DFT results

At the optB88-vdW level, YInAl2N4 [Pmmm] (at 5 GPa) shows a theoretical E_g^dir of 1.523 eV. At the DFT (PBE) level, InAlO3 [P63/mmc] shows a theoretical band gap of 2.2 eV. At the MACE-MPA-0 (machine-learned potential) level, MgNiO2 [R-3m] (+2.4% biaxial strain in the (0001) plane) shows a V/N of 10 Å³ per atom. At the PBE+U level, Rb2Li3MnO4 [Ibam] shows a formation enthalpy of -1.9 eV atom⁻¹. According to DFT (PBE), ordered Sn0.25Ge0.125Si0.625 [Cm] (uniaxially strained by +2% along [100]) has an E_strained − E_unstrained of 3.073 meV/atom and a uniaxial stress (+ tensile, − compressive) of 1.960 GPa. At the PBE+U level, LiCaCoF6 [Cc] shows a lattice parameter a of 5.182 Å, a b lattice parameter of 8.876 Å, a unit-cell parameter c of 9.892 Å and a β (conventional cell) of 90.20 degrees. At the DFT (PBEsol) level, SiSe2 [C2] (-1% biaxial strain in the (001) plane) shows a V/N of 30 Å³ per atom. As measured, unstrained SiSe2 (Ibam) has a volume of 28.25 Å³/atom (diffraction). At the SevenNet-l3i5 (machine-learned potential) level, ReTaAs3 [Cm] shows a shear modulus (VRH average) of 35.15 GPa and a VRH Young's modulus of 95.63 GPa.